CsLi2F3 (space group Immm) was studied in r²SCAN, where its D_calc equals 4.199 g/cm3, its ⟨dNN⟩ equals 2.128 Å, its lattice parameter a equals 4.008 Å, its b equals 4.010 Å, its c-axis length equals 10.03 Å and its ⟨dNN⟩ (Li site, 5-fold coordination) equals 2.055 Å.
HfPd5Al (space group P4/mmm) was studied in PBEsol (remark: without LO-TO splitting), where its highest-frequency Γ mode without LO–TO splitting equals 346 1/cm.
Within TASK, Ca2GeSiN4 (space group I-4) is found to have a calculated smallest valence-to-conduction band gap at the same k-point of 5.430 eV.
BeHg4Te5 (space group I-4) was studied in PBEsol, where its maximum zone-centre phonon frequency ω_max of the modelled cell equals 419.5 1/cm.
Within LDA, strontium yttrium oxide (space group Cmcm) is found to have a calculated Eg of 2.99 eV. Measurements on SrY2O4 (Pnma) find a band gap of 6.1 eV (vacuum-ultraviolet reflectance).
SrCa5O6 (space group C2/m) was studied in r²SCAN, where its mean atomic volume equals 14.3 Å^3/atom.
Within PBEsol, wurtzite aluminium phosphide (at 3 GPa) (remark: without LO-TO splitting) is found to have a highest-frequency Γ mode without LO–TO splitting of 451 1/cm.
Within vdW-DF-cx, L12 Fe3Ga (space group Pm-3m) (+1.5% shear strain between [001] and [110]) is found to have a magnetic moment of 1.71 μB/atom.
Within HSE06, PdCoO2 delafossite (+1.2% shear strain between [11-20] and [1-100]) is found to have a DOS near EF (about ±0.2 eV) of 0.078 states/eV per atom.
Rb2PdF3I (space group Amm2) was studied in PET-MAD-S 1.6+D3(BJ) (machine-learned potential), where its incompressibility equals 27 GPa.
Within TASK, SrMgC2O6 (space group R-3) (+2% biaxial strain in the (0001) plane) is found to have a calculated smallest valence-to-conduction band gap at the same k-point of 6.721 eV.
SnInPSe (space group P3m1) was studied in rev-vdW-DF2 (remark: without LO-TO splitting), where its highest-frequency Γ mode without LO–TO splitting equals 289 1/cm.
IrAsTe (space group Pmn2_1) was studied in r²SCAN, where its lowest zone-centre optic mode frequency (negative when imaginary) equals 99.30 1/cm.
MgCdZn3S5 (space group R3m) was studied in PBEsol, where its elastic stiffness coefficient c13 equals 45.43 GPa, its elastic stiffness coefficient c33 equals 126.8 GPa, its elastic stiffness coefficient c44 equals 20.69 GPa, its VRH Poisson's ratio equals 0.337, its speed of sound (longitudinal, polycrystalline) equals 5.124 km s⁻¹ and its polycrystalline shear wave velocity equals 2.543 km s⁻¹.
Within MACE-MPA-0+D3(BJ) (machine-learned potential), Hf2TiS6 (space group P-3m1) (-1% biaxial strain in the (0001) plane) is found to have a mean atomic volume of 20.4 Å^3/atom.
Within r²SCAN, Ru4RhAl (space group P-6m2) is found to have an intrinsic resistivity at 300 K of 25.6 μΩ cm.
Within r²SCAN, AgRb2GaF6 (space group P-3m1) is found to have an ε(0) of 5.3.
Within HSE06, Na2SrSnCl6 (space group R3) is found to have a calculated smallest valence-to-conduction band gap at the same k-point of 4.715 eV.
TeSe3O (space group P1) (-1% biaxial strain in the (010) plane) was studied in PBEsol (remark: without LO-TO splitting), where its highest-frequency Γ mode without LO–TO splitting equals 543 1/cm.
NaLi2TlI4 (space group Cmmm) was studied in r²SCAN (remark: doubtful: two programs disagree under PBEsol), where its electron effective mass equals 0.44 m₀.
V6B3C (space group Amm2) was studied in r²SCAN, where its DOS near EF (about ±0.2 eV) equals 0.295 states/eV per atom.
LiYS2 (space group I4_1/amd) (-0.8% biaxial strain in the (001) plane) was studied in PBEsol (remark: without LO-TO splitting), where its highest-frequency Γ mode without LO–TO splitting equals 308 1/cm.
Within r²SCAN, Cs2Al2SeS3 (space group Pm) is found to have an ε(0) of 7.0.
Mo4SiCN2 (space group Pmm2) was studied in HSE06, where its formation energy equals -0.08 eV/atom.
CsBa2O6I (space group R3) was studied in TASK (remark: doubtful), where its hole eff. mass (directional harmonic avg.) equals 4.307 m₀.
Within r²SCAN, cadmium thiogallate (space group I-4) (on the lattice of CoGa2S4) (remark: doubtful: two programs disagree under PBEsol) is found to have a ⟨dNN⟩ of 2.288 Å.
Within PET-MAD-S 1.6 (machine-learned potential), InAlPAs (space group Pmm2) (+0.75% uniaxial strain along [001]) (remark: without LO-TO splitting) is found to have a highest-frequency Γ mode without LO–TO splitting of 417 1/cm.
Within r2SCAN+SOC, NiCu (space group Pm-3m) is found to have a DOS near EF (about ±0.2 eV) of 1.387 states/eV per atom, a maximum local spin moment of 0.206 μB and a maximum absolute site-resolved orbital moment m_orb of 0.030 μB.
YSc5AlN7 (space group R3m) was studied in MACE-MPA-0 (machine-learned potential), where its formation energy equals -1.76 eV/atom.
Within rev-vdW-DF2, gallium(II) sulfide (space group R-3m) (-0.5% uniaxial strain along [0001]) is found to have a lowest zone-centre optic mode frequency (negative when imaginary) of 73.38 1/cm, a mean phonon thermal conductivity κph at a temperature of 300 K of 18.96 W/(m·K), an in-plane (⊥ c) lattice thermal conductivity at room temperature of 27.02 W/(m·K), a c-axis phonon thermal conductivity κph at room temperature of 2.837 W/(m·K) and a directionally averaged lattice thermal conductivity at room temperature without isotope scattering of 19.88 W/(m·K). Experimentally, unstrained GaS (P63/mmc) has a thermal conductivity of 10 W/(m K) (single crystal, in the basal plane, 295 K, steady-state heat flow).
Within HSE06, MoW3 (space group P2/m) (remark: doubtful: it includes the strain energy of another functional's geometry) is found to have a formation energy of 0.01 eV/atom.
Hf2ZrSe4S2 (space group Cm) was studied in vdW-DF2 (remark: doubtful: it includes the strain energy of another functional's geometry), where its formation energy equals -1.47 eV/atom.